Task: estimate the r²SCAN result for ordered PdGe0.5Si0.5 (P4mm).
Answer: cell volume per atom 15.0 Å³ per atom

Task: estimate the Stillinger-Weber (force field) result for ordered ZnS0.25Se0.5Te0.25 (Amm2).
Answer: cell volume per atom 23.6 Å³ per atom

Task: estimate the GGA-PBEsol result for Al6As5Se (C2/m).
Answer: cell volume per atom 18.2 Å³ per atom

Task: estimate the MACE-MPA-0 (machine-learned potential) result for Sc4Al2As5Se (P1).
Answer: cell volume per atom 20.2 Å³ per atom

Q: What does GGA-PBEsol give for Pt4In3Ga (Fmmm)?
A: The cell volume per atom is 16.8 Å³ per atom.

Task: estimate the HISS result for Ir2Rh3NiPt (P-1).
Answer: cell volume per atom 13.4 Å³ per atom

Task: estimate the PET-MAD-S 1.6 (machine-learned potential) result for ordered LiAl0.25Ga0.75Se2 (I-4m2).
Answer: cell volume per atom 23.1 Å³ per atom

Task: estimate the r²SCAN result for RbLiRuF6 (P312).
Answer: cell volume per atom 16.3 Å³ per atom

Q: What does PET-OMAD-S (machine-learned potential) give for Mg2Ir3Zn6 (C2/m)?
A: The cell volume per atom is 14.1 Å³ per atom.

Q: What does GGA-PBEsol give for Fe2CoPt5Ni4 (P1)?
A: The cell volume per atom is 12.7 Å³ per atom.

Task: estimate the SevenNet-0 (machine-learned potential) result for NaAg11Sb4O16 (P2).
Answer: cell volume per atom 14.5 Å³ per atom

Q: What does Stillinger-Weber (force field) give for CdZn2S3 (R3m)?
A: The cell volume per atom is 21.4 Å³ per atom.

Q: What does r²SCAN give for Ti2CoGa3 (P63/mmc)?
A: The cell volume per atom is 14.4 Å³ per atom.

Task: estimate the r²SCAN result for YPt4Ge (Pmma).
Answer: cell volume per atom 17.3 Å³ per atom

Task: estimate the PET-OMat-S (machine-learned potential) result for In2AlPAs2 (P-3m1).
Answer: cell volume per atom 21.3 Å³ per atom

Task: estimate the rev-vdW-DF2 result for InS (indium(II) sulfide) (C2/m).
Answer: cell volume per atom 26.8 Å³ per atom
Measurements on InS (Pnnm) find a volume of 23.29 Å³/atom (diffraction).

Q: What does GGA-PBEsol give for ordered Mo1.5W0.5Sb3 (Cm)?
A: The cell volume per atom is 20.7 Å³ per atom.

Task: estimate the r²SCAN result for Mg7In2 (P-31m).
Answer: cell volume per atom 22.7 Å³ per atom

Task: estimate the OFR2 result for La2S3 (lanthanum(III) sulfide) (R-3c).
Answer: cell volume per atom 28.7 Å³ per atom
Experimentally, La2S3 (Pnma) has a volume of 25.78 Å³/atom (diffraction).

Task: estimate the r²SCAN result for HfZn3Al2Ga (C2/m).
Answer: cell volume per atom 17.8 Å³ per atom

Task: estimate the r²SCAN result for TaTi6Nb5Al12 (I4mm).
Answer: cell volume per atom 16.4 Å³ per atom

Task: estimate the SevenNet-0 (machine-learned potential) result for Co2Ni3Al3 (Amm2) (remark: doubtful: it relaxed to a cell whose proportions differ from the given one's by over 8%).
Answer: cell volume per atom 11.7 Å³ per atom

Task: estimate the EAM (force field) result for Au5Ag (P-62m).
Answer: cell volume per atom 16.9 Å³ per atom

Q: What does GGA-PBEsol give for Pb4Cd2S3Se3 (C2/m)?
A: The cell volume per atom is 25.0 Å³ per atom.

Task: estimate the BEEF-vdW result for Ir3RhCo4Al8 (P4/mmm).
Answer: cell volume per atom 12.8 Å³ per atom

Task: estimate the r²SCAN result for ordered Cd0.75Hg0.25Se (Pmn21).
Answer: cell volume per atom 29.0 Å³ per atom

Task: estimate the r²SCAN result for Y2Rh2Zn (C2/c).
Answer: cell volume per atom 19.9 Å³ per atom

Task: estimate the GGA-PBEsol result for ScHf2N3 (P-3m1).
Answer: cell volume per atom 11.3 Å³ per atom

Q: What does SevenNet-l3i5+D3(BJ) (machine-learned potential) give for ordered Zn0.1Cd0.1Hg0.8S0.4Se0.6 (C222)?
A: The cell volume per atom is 27.2 Å³ per atom.

Q: What does PBEsol+SOC give for TaRh (Pmma)?
A: The cell volume per atom is 15.4 Å³ per atom.

Q: What does GGA-PBEsol give for GdPdCd (P-62m)?
A: The cell volume per atom is 21.3 Å³ per atom.
Experiment gives GdPdCd (P-62m) a volume of 21.67 Å³/atom (diffraction).

Q: What does SG4 give for Cu3Sb (copper(I) antimonide) (Pm-3m)?
A: The cell volume per atom is 14.2 Å³ per atom.